Formula, Space group, lab value, Theory, Atomic volume [Å3/atom]
hexagonal Mo3TlTe3, "P63/m, No. 176", volume 25.20 Å³/atom (diffraction), PET-MAD-S 1.6 (machine-learned potential), 27